Computed values

Sn3SeTe2 [C2/m] (-1.6% uniaxial strain along [010]) was studied in HSE06, where its computed bandgap equals 0.00 eV. Within PBE, BiGaO3 [P6_3/mmc] is found to have an average volume per atom of 14.0 Å³/atom. Within PW91, antiferrodistortive strontium titanate (remark: doubtful: it includes the strain energy of another functional's geometry) is found to have a ΔE (vs. P4/mbm phase) of -1.15 meV per atom. Cd2PI [R3m] (+1% axial strain in the [1-100] direction) was studied in LDA (remark: doubtful: so small a gap may close between the k-points), where its computed bandgap equals 0.03 eV. Experimentally, Gd3MnGaS7 (P63) has a = 9.7, c = 6.07 Å. Gd3MnGaS7 [P6_3] was studied in PBE+U, where its unit cell dimension a equals 9.805 Å and its c lattice constant equals 6.173 Å. FeSi-type ruthenium monosilicide (+2% (001) biaxial strain) was studied in PBEsol, where its frequency of the lowest Γ-point optical mode (negative values denote imaginary frequencies) equals 158.0 cm^-1. Within PET-OMAD-S (machine-learned potential), Ag6ZnAl [P4/mmm] is found to have a frequency of the lowest Γ-point optical mode (negative values denote imaginary frequencies) of 72.93 cm^-1. GaAl5As6 [Cm] (-1% axial strain in the [100] direction) was studied in PBE, where its unit cell dimension a equals 14.90 Å, its b-axis lattice constant equals 4.061 Å, its c lattice constant equals 9.701 Å, its mass per unit volume equals 3.846 g/cm^3, its mean nearest-neighbour distance equals 2.477 Å and its shortest Ga–X distance (X in the first shell) equals 2.490 Å. Experiment gives GaN (P63mc) a shear modulus of 118 GPa, a Young's modulus of 308 GPa (single crystal), a C11 of 390 GPa (298 K), a C12 of 129.2 GPa (wurtzite, single crystal, 303 K, resonant ultrasound spectroscopy with laser-Doppler interferometry) and a C13 of 106 GPa (wurtzite). Within PBE, wurtzite gallium nitride [P6_3mc] is found to have a Hill shear modulus of 104.4 GPa, a Hill Young's modulus EH of 260.1 GPa, a second-order elastic constant C11 of 323.2 GPa, a second-order elastic constant C12 of 111.3 GPa and a second-order elastic constant C13 of 77.99 GPa. Within PBEsol, elpasolite CLYC [Fm-3m] (+2% axial strain in the [110] direction) is found to have a static relative permittivity of 10.8. K3MnF5 [P4/mbm] was studied in r2SCAN, where its maximum local spin moment equals 4.520 μB. Experimentally, K2SnBr6 (phase not stated) has a density of 3.78 g/cm³. Within r2SCAN, K2SnBr6 (potassium hexabromostannate) [P4/mnc] is found to have a unit cell dimension a of 7.355 Å, a c lattice constant of 11.06 Å, a mass per unit volume of 3.754 g/cm^3 and a mean nearest-neighbour distance of 2.808 Å. When unstrained CdS (wurtzite, zincblende) is measured, the band gap is 2.42 eV (300 K, direct). Within GW (G₀W₀@PBE), CdS (cadmium sulfide) [F-43m] (in the unit cell of CdSe) is found to have a computed bandgap of 1.58 eV. FePtNi2 [P2/m] was studied in PBE (remark: doubtful: it includes the strain energy of another functional's geometry), where its enthalpy of formation equals -0.08 eV atom⁻¹. Cs2AgSbCl6 double perovskite [Fm-3m] (+3% biaxial strain in the (001) plane, other dimensions held) was studied in HSE06@PBE, where its computed bandgap equals 2.15 eV. high quartz (silica) (+1% axial strain in the [11-20] direction) was studied in PBE, where its E_strained − E_unstrained equals 0.567 meV per atom and its uniaxial normal stress (compression negative) equals 1.295 GPa.